Calculated properties

Compound, Space group, System, Method, Remark, Result, measured
SnSi2CGe2, P3m1, -, optB86b-vdW, -, D(E) averaged from about 0.2 eV below to about 0.2 eV above EF 0.286 states/eV per atom, -
Ti3SrBa2O9, Amm2, -, PBE+rVV10L, -, "calculated direct gap Eg,dir 2.357 eV", -
HgCd2MgTe4, Cm, -, MACE-MPA-0 (machine-learned potential), -, average volume per atom 36.4 Å^3/atom, -
Ga2S2Te, I4_1md, under an applied pressure of 4 GPa, PBEsol, without LO-TO splitting, highest-frequency Γ mode without LO–TO splitting 419 1/cm, -
KFeMo2O8, P-3m1, -, PBE+U, -, largest atomic spin magnetic moment 4.350 Bohr magnetons, -
Mo2SeS3, -, "2D sheet, uniaxial strain of +1.2% parallel to the shortest primitive vector", PBEsol, -, "calculated direct gap Eg,dir 1.685 eV", -
InAg3, Pm-3m, keeping the Cd3In lattice, WC, -, D(E) averaged from about 0.2 eV below to about 0.2 eV above EF 0.364 states/eV per atom, -
RuB2, Pmmn, -, r2SCAN, without LO-TO splitting, highest-frequency Γ mode without LO–TO splitting 828 1/cm, -
cubic BaF2, Fm-3m, -, r2SCAN, -, average volume per atom 19.9 Å^3/atom, volume = 19.86 Å³/atom (diffraction)
rock-salt CaO, Fm-3m, -, PBE, -, "orientationally averaged electronic relative permittivity εr,∞ 3.783; polarization-averaged long-wavelength refractive index 1.945; birefringence (ne − no) 0.000", "electronic permittivity = 3.27, refractive index = 1.838 (cubic, at 589 nm, 298 K)"
Sb2AsPO8, -, 2D sheet, PBEsol, doubtful, hole eff. mass (directional harmonic avg.) 0.740 mₑ, -
Ge2Bi2Te5, Cm, -, RPBE, doubtful: it includes the strain energy of another functional's geometry, E_form -0.11 eV per atom, "Ge2Bi2Te5 (P-3m1): formation enthalpy = -210 kJ/mol (powder, 298 K, EMF of concentration cells)"